- monoclinic Ga2AlAs2Sb (space group #8), ε_[001] = -2.25%, uniaxial: HSE calculated lowest direct band-gap energy E_dir 1.262 eV
- trigonal indium gallium selenide (In3GaSe4) (space group #156): GLLB-SC calculated lowest direct band-gap energy E_dir 0.867 eV
- WMoSSe3 (space group P3m1), +2% uniaxial strain along [11-20], other dimensions held: B3LYP calculated lowest direct band-gap energy E_dir 1.744 eV
- KO4Cl (space group F-43m): PBEsol+D3(BJ) calculated lowest direct band-gap energy E_dir 5.132 eV [experimental value: KO4Cl (Pnma): band gap = 6.0 eV (approximate value)]
- trigonal BaTiCO (space group #156): GGA-PBEsol calculated lowest direct band-gap energy E_dir 1.236 eV
- trigonal scandium copper indium oxide (ScCu2InO4) (space group #164): HSE calculated lowest direct band-gap energy E_dir 3.089 eV
- 1T-SnS2: HSEsol calculated lowest direct band-gap energy E_dir 2.605 eV [experimental value: smallest direct gap = 2.88 eV (optical measurement)]
- orthorhombic indium gallium phosphide (In2GaP3) (space group #20): GGA-PBE calculated lowest direct band-gap energy E_dir 0.721 eV
- rhombohedral lithium tin molybdenum oxide (Li2SnMoO6) (space group #148), -3% (0001) biaxial strain: HSE calculated lowest direct band-gap energy E_dir 4.139 eV
- cubic perovskite PbTiO3: GW (G0W0 from PBE) calculated lowest direct band-gap energy E_dir 2.838 eV
- K2Te (space group Fm-3m): HSE calculated lowest direct band-gap energy E_dir 2.854 eV
- orthorhombic NaSH (space group #57): PBEsol+D3(BJ) calculated lowest direct band-gap energy E_dir 3.190 eV
- MgZnGe2O6 (space group R3), on the lattice of MgZnSn2O6: GGA-PBEsol calculated lowest direct band-gap energy E_dir 1.796 eV
- rhombohedral Pb2SSe (space group #166), pressurized to 1 GPa: rev-vdW-DF2 calculated lowest direct band-gap energy E_dir 0.305 eV [experimental value: PbS0.5Se0.5 (alloy, Fm-3m) at ambient pressure: band gap = 0.33 eV (300 K)]
- Mn2HfTiO6 (space group R3): PBE0 calculated lowest direct band-gap energy E_dir 3.513 eV, maximum local spin moment 4.462 μ_B
- hexagonal BaCl2: HSE calculated lowest direct band-gap energy E_dir 5.846 eV
- monoclinic Sc3Zn2CdGa3O12 (space group #8), ε_[010] = -3%, uniaxial: GGA-PBE calculated lowest direct band-gap energy E_dir 2.171 eV
- rhombohedral HgMgSeTe (space group #160), +2.25% shear, axes [11-20] and [0001]: GGA-PBEsol calculated lowest direct band-gap energy E_dir 0.221 eV
- cubic magnesium oxide (MgO) (space group #225): GGA-PBE calculated lowest direct band-gap energy E_dir 4.472 eV [experimental value: band gap = 7.8 eV]
- monoclinic In2Ga4P5As (space group #8), ε_[100] = -3.6%, uniaxial: HSE06@PBE calculated lowest direct band-gap energy E_dir 1.457 eV
- tetragonal potassium lanthanum tin oxide (KLaSn2O6) (space group #123), [001] axis strained by +3%, remaining dimensions unchanged: GGA-PBEsol calculated lowest direct band-gap energy E_dir 1.623 eV
- LaYAl2O6 (space group R32), -1% biaxial strain in the (10-10) plane: GGA-PBEsol (remark: doubtful: the cells may differ in a second way, such as a distortion that only some of them made, so their differences needn't come from the stated change) calculated lowest direct band-gap energy E_dir 4.019 eV
- trigonal Mo4S7Se (space group #156), pressurized to 2 GPa: optB88-vdW calculated lowest direct band-gap energy E_dir 1.296 eV
- SiO2 (space group Pna21), +3% biaxial strain in the (001) plane, other dimensions held: SCAN calculated lowest direct band-gap energy E_dir 5.987 eV [experimental value: unstrained SiO2 (P42/mnm): optical gap = 8.75 eV (single crystal, 290 K, optical absorption threshold)]